Task: estimate the DFT-PBE result for ZrNiGeSi2 [Cmmm].
Answer: density 5.85 g/cc, energy relative to competing phases 106 meV per atom, cohesive energy of the solid 5.27 eV per atom and density of states at the Fermi level 0.20 per eV per atom

Q: What does Boltzmann equation in r2SCAN give for xenotime YPO4 [I41/amd] (temperature: 300, grain: 20)?
A: The mean κ_lat at T = 300 K obtained by solving the phonon Boltzmann equation with r2SCAN force constants is 17.23 W/(m·K), the lowest directional κL at 300 K (r2SCAN, phonon BTE) is 14.67 W/(m·K), the r2SCAN Boltzmann-transport lattice thermal conductivity anisotropy (highest/lowest direction) at 300 K is 1.52, the mean ratio of phonon line width to phonon frequency at 300 K (DFT-BTE, r2SCAN) is 0.9 %, the fraction of the phonon thermal conductivity carried by interband tunneling at 300 K (r2SCAN BTE) is 2 % and the phonon thermal conductivity for 20 nm grains at 300 K calculated with r2SCAN is 6.1 W/(m·K).
In experiments on it, the thermal conductivity is 12.02 W/(m K) (polycrystal, 98% dense, 293 K, from thermal diffusivity and specific heat).

Task: estimate the DFT (r2SCAN) result for tetragonal YNiBC [P4/nmm, no. 129].
Answer: mean atomic volume 12 Å3/atom

Task: estimate the DFT (r2SCAN) result for monoclinic K2Sr2PbO5 [C2/m, no. 12].
Answer: mean atomic volume 17 Å3/atom

Q: What does r2SCAN+rVV10 with independent particles and HSE06's gap give for monoclinic Ba2ZnO2Br2 [C2/m, no. 12] (gap: HSE06, wavelength: 589, thickness: 500)?
A: The spread in the absorption edge across light polarizations is 0.46 eV, the α(589 nm) is 0.00 per μm, the ε∞ (IPA) is 3.55 and the Vd is 35.0.

Q: What does DFT (r2SCAN) give for NaPdP [P213]?
A: The ΔEf is -0.5 eV per atom.

Task: estimate the linear response in PBEsol result for cubic LiPtTe [F-43m, no. 216].
Answer: total EPC strength 0.62

Q: What does r2SCAN+rVV10 give for monoclinic barium hexafluoroplumbate [C2/m, no. 12]?
A: The mean atomic volume is 15 Å3/atom.
When BaPbF6 (R-3m) is measured, the volume is 15.08 Å³/atom (diffraction).

Task: estimate the r2SCAN+D4 result for orthorhombic AcAsTe [Pnma, no. 62].
Answer: density 7.68 g/cc and energy relative to competing phases -27 meV per atom

Task: estimate the hybrid DFT (HSE06) result for orthorhombic sodium tantalum oxide [Pnma, no. 62].
Answer: calculated direct band gap 4.21 eV and calculated Eg (with SOC) 4.11 eV
In experiments on it, the band gap is 4.0 eV (perovskite, approximate) and the band gap is 4.1 eV (orthorhombic, direct).

Q: What does r2SCAN+rVV10 give for NaPt2Se3 [R-3m]?
A: The density is 8.01 g/cc, the energy relative to competing phases is 11 meV per atom and the cohesive energy of the solid is 4.21 eV per atom.

Task: estimate the DFT (r2SCAN) result for orthorhombic YAlC [Cmcm, no. 63].
Answer: mean atomic volume 18 Å3/atom

Q: What does DFT (r2SCAN) give for CaYPt2 [Fm-3m]?
A: The width of the photon-energy interval showing hyperbolic behaviour is 0.00 eV, the chroma C* is 19, the perceptual lightness L* is 82, the redness (a*) is 2, the b* color value (+ yellow, − blue) is 19 and the smallest principal plasma frequency ħω_p is 6.52 eV.

Q: What does r2SCAN+rVV10 give for monoclinic Sc2HfSe4 [P21/m, no. 11]?
A: The mean atomic volume is 22 Å3/atom.

Q: What does r2SCAN+rVV10 give for hexagonal rubidium magnesium iodide [P63/mmc, no. 194]?
A: The largest principal effective mass of holes is 1.55 mₑ, the energy separation to the next band at the valence band maximum is 0.38 eV, the minimum energy separation to the next conduction band for states near the CBM is 0.52 eV, the closest approach in energy of the top valence band to the next lower band around the VBM is 0.25 eV, the energy of the lowest opposite-spin conduction state above the conduction band minimum is 0.00 eV and the abs(Ev↑ − Ev↓) is 0.00 eV.

Task: estimate the DFT (r2SCAN) result for cubic ordered MgIn0.5Ga0.5 [Fm-3m, no. 225].
Answer: ΔEf -0.1 eV per atom

Q: What does r2SCAN+rVV10 give for rhombohedral Cs3Au3Sb2 [R-3m, no. 166]?
A: The calculated EP at the smallest direct gap is 1.19 eV and the calculated energy of the absorption threshold above the fundamental gap is 0.19 eV.

Task: estimate the DFT (r2SCAN) result for cubic Au2Se [Pn-3m, no. 224].
Answer: calculated electronic band gap 2.1 eV

Q: What does r2SCAN+rVV10 give for orthorhombic cesium tin tribromide [Cmcm, no. 63]?
A: The density is 4.51 g/cc, the energy relative to competing phases is 12 meV per atom and the cohesive energy of the solid is 3.08 eV per atom.

Task: estimate the G0W0 with the Bethe-Salpeter equation (from r2SCAN) result for LiBa2AgO4 [I4/mmm] (remark: estimated for the indirect exciton, with the direct one at 1.70 eV).
Answer: calculated G0W0+BSE optical gap 1.57 eV

Q: What does DFT-PBEsol give for NaCa4Be5Si5 [P-6m2]?
A: The density is 2.20 g/cc and the density of states at the Fermi level is 0.27 per eV per atom.

Task: estimate the r2SCAN, of the electrons alone, at long wavelengths result for tetragonal lithium fluoroborate [I-4, no. 82].
Answer: birefringence 0.003 and refractive index n 1.272

Task: estimate the a learned potential, Reuss's bound at 300 K, on a structure that the potential relaxed and DFT didn't result for Li6AuZn [Fm-3m].
Answer: MLIP-predicted bulk modulus (Reuss average) at 300 K 24.9 GPa

Task: estimate the DFT (r2SCAN) result for hexagonal CaNbB4 [P6/mmm, no. 191].
Answer: electrical resistivity of a square nanowire 8 nm wide at 300 K (r2SCAN) 28.2 μΩ-cm